Simulation summary

Formula & Space group & Case & Method & Remark & Result & expt. \\
\hline
w-BN & P63mc & at 2.5 GPa & GFN1-xTB (tight binding) & - & effective mass of electrons 1.22 mₑ & - \\
trigonal ordered AlP$_{0.5}$Sb$_{0.5}$ & #156 & P = 2 GPa & DFT-PBEsol & - & relative change in volume ΔV/V$_0$ -2.834 % & - \\
rhombohedral NiRu & #166 & at the lattice parameters of NiCu & DFT-PBEsol & - & average nearest-neighbor distance 2.471 angstrom; average Ru-site bond length (12 nearest neighbors) 2.477 angstrom & - \\
tetragonal SnTiY & #129 & - & DFT-PBEsol & doubtful: the average over energy may be far from the value at the Fermi level itself, and can even change the other way & electronic density of states near the Fermi level (within about 0.2 eV) 1.099 states/eV per atom & - \\
rhombohedral CMgN$_2$ & #166 & - & PET-OMAD-S (machine-learned potential) & - & wavenumber of the lowest-lying optical phonon at the Brillouin zone centre (negative if imaginary) 241.2 cm^-1 & - \\
GaBP2 & P3m1 & +1% biaxial strain in the (0001) plane & DFT-PBEsol & - & volume 15.8 Å^3/atom & - \\
Al & Fm-3m & - & PET-OMAD-S (machine-learned potential) & - & volume 16.2 Å^3/atom & volume 16.41 Å³/atom (diffraction) \\
cubic K2SiF6 & Fm-3m & at 6 GPa & PET-OMAD-S (machine-learned potential) & - & lattice thermal conductivity (κ$_{xx}$ + κ$_{yy}$ + κ$_{zz}$)/3 at 300 K 2.760 W/m-K; Tr(κ$_L$)/3 at 300 K with zero isotopic mass variance 2.771 W/m-K & - \\